Calculated properties

Crystal & Space group & System & Method & Remark & Result & lab value \\
\hline
Bi1 K4 Pb2 Sb3 & Cm, no. 8 & - & PET-MAD-S 1.6 (machine-learned potential) & - & aggregate shear-wave velocity VS 1.192 km s⁻¹; Debye temperature from elastic constants 112.8 K & - \\
Cu1 H2 Zr2 & I4/mmm, no. 139 & constrained to the Zr₂PdH₂ lattice & GGA-PBEsol & - & product of resistivity and electron mean free path along the c direction 12.84 10⁻¹⁶ Ω m² & - \\
Hg4 Se5 Sn1 & I-4, no. 82 & - & GGA-PBEsol & - & stiffness matrix element C13 43.33 GPa; stiffness matrix element C33 56.32 GPa; stiffness matrix element C44 0.64 GPa; ν (Hill average) 0.478; longitudinal wave speed cL in a polycrystal 2.584 km s⁻¹; aggregate shear-wave velocity VS 0.532 km s⁻¹ & - \\
fcc Cu & - & +1% axial strain in the [001] direction & r²SCAN & - & electrical resistivity at 300 K 1.7 μΩ·cm & unstrained Cu (fcc, Fm-3m): resistivity 1.67 μΩ cm (293 K) \\
Nb1 Ta2 W4 & R-3m, no. 166 & - & r²SCAN & - & mass density 16.97 g/cm^3; avg. NN distance rNN 2.749 Å; unit-cell parameter a 4.542 Å; lattice parameter c 19.56 Å; Nb-site bond length averaged over the 8 nearest neighbours 2.787 Å & - \\
Nb3 Ni2 Ta1 & Fmm2, no. 42 & - & LDA & - & electronic DOS in a window of about ±0.4 eV centered on the Fermi energy 1.050 states/eV per atom & - \\
Ir1 P2 Y1 & I-4m2, no. 119 & - & optB88-vdW & without LO-TO splitting & highest phonon wavenumber at q = 0 (without LO–TO splitting) 365 cm⁻¹ & - \\
TiP4 & C2/m & - & PET-OMat-S (machine-learned potential) & - & bulk modulus B0 90 GPa & - \\
InHfSb & P4/nmm & - & PET-OMat-S (machine-learned potential) & - & stiffness matrix element C44 40.14 GPa; ν (Hill average) 0.387 & - \\
kesterite-type Cu₂ZnGeTe₄ & - & -1% axial strain in the [100] direction & SevenNet-l3i5 (machine-learned potential) & - & volume per atom 27.9 Å^3/atom & - \\
SrCu2SiSe2Te2 & C2 & - & PET-MAD-S 1.6 (machine-learned potential) & - & wavenumber of the lowest-lying optical phonon at the Brillouin zone centre (negative if imaginary) 43.31 cm⁻¹ & - \\
H6 K2 Si1 & P-3m1, no. 164 & - & GGA-PBEsol & without LO-TO splitting & highest phonon wavenumber at q = 0 (without LO–TO splitting) 1756 cm⁻¹ & H6 K2 Si1 (Fm-3m): highest zone-centre phonon 1739 cm⁻¹ (powder, Raman) \\
O2 Sb1 Sc6 Ta1 & Fm-3m, no. 225 & - & LDA & - & volume per atom 16.3 Å^3/atom & - \\
Au3 Br6 Cs1 Li2 & C2/m, no. 12 & - & GGA-PBEsol & - & me* 0.33 m_0 & - \\
Hf1 N2 Zn1 & P3m1, no. 156 & - & G0W0+BSE & - & refractive index at 589 nm including excitonic effects 2.906 & - \\
MgAgGaTe3 & Cm & - & PET-OMat-S (machine-learned potential) & - & wavenumber of the lowest-lying optical phonon at the Brillouin zone centre (negative if imaginary) 32.10 cm⁻¹ & - \\
As4 Cd1 Ga1 In1 Sn1 & I-4, no. 82 & - & PET-MAD-S 1.6 (machine-learned potential) & - & volume per atom 26.9 Å^3/atom & - \\
Cl6 Hf1 Li2 & R-3, no. 148 & -3% axial strain in the [11-20] direction & HSE06+D3 & - & unit-cell parameter a 6.309 Å; lattice parameter c 18.06 Å; mass density 3.308 g/cm^3; avg. NN distance rNN 2.450 Å; smallest first-neighbour distance of chlorine 2.431 Å; first-shell Cl bond distance (max.) 2.564 Å & - \\
Ga1 In1 S3 & P2₁/m, no. 11 & constrained to the InGaSe₃ lattice & HSE06+D3(BJ) & - & theoretical band gap 1.76 eV & unstrained Ga1 In1 S3 (P61): band gap 2.73 eV (imaging spectroscopic ellipsometry) \\
Ge4 Ni1 Pt1 Y2 Zn2 & C222, no. 21 & - & r²SCAN+rVV10 & - & E_f -0.68 eV per atom & - \\
Hg1 K2 Se1 & Fm-3m, no. 225 & - & r²SCAN & - & E_f -0.93 eV per atom & - \\
L10 TaIr & - & +1% axial strain in the [100] direction & r²SCAN & - & wavenumber of the lowest-lying optical phonon at the Brillouin zone centre (negative if imaginary) 122.3 cm⁻¹ & - \\
hexagonal FeGe & P6/mmm, no. 191 & - & GGA-PBEsol & - & E_f -0.20 eV per atom & - \\
Al1 As1 B1 Sb1 & Pmm2, no. 25 & - & SCAN & - & volume per atom 20.7 Å^3/atom & - \\
N1 Ni3 Sn1 & Pm-3m, no. 221 & - & HISS & without LO-TO splitting & highest phonon wavenumber at q = 0 (without LO–TO splitting) 580 cm⁻¹ & - \\
Cr1 Mn1 Nb2 & Fm-3m, no. 225 & uniaxially strained by +2% along [001], zero transverse strain & HSE06 & - & theoretical band gap 0.00 eV & - \\
Bi1 In2 Ni4 Sb1 Ti4 & I-4, no. 82 & - & GGA-PBEsol & - & wavenumber of the lowest-lying optical phonon at the Brillouin zone centre (negative if imaginary) 89.47 cm⁻¹ & - \\
Al2 Ga1 P3 & C222, no. 21 & - & r²SCAN & without LO-TO splitting & highest phonon wavenumber at q = 0 (without LO–TO splitting) 454 cm⁻¹ & - \\
Ag1 B1 Co1 & P4/nmm, no. 129 & - & r²SCAN & - & product of resistivity and electron mean free path along the c direction 15.86 10⁻¹⁶ Ω m² & - \\
Ge1 Pb1 & C2/m, no. 12 & under 2 GPa & PET-MAD-S 1.6 (machine-learned potential) & - & wavenumber of the lowest-lying optical phonon at the Brillouin zone centre (negative if imaginary) 23.15 cm⁻¹ & - \\
Nb1 Ni1 Ta2 & P4/mmm, no. 123 & - & GGA-PBEsol & without LO-TO splitting & highest phonon wavenumber at q = 0 (without LO–TO splitting) 233 cm⁻¹ & - \\
Ge2 La1 Ru2 Si4 Y1 & Amm2, no. 38 & - & HSE06 & - & volume per atom 17.9 Å^3/atom & - \\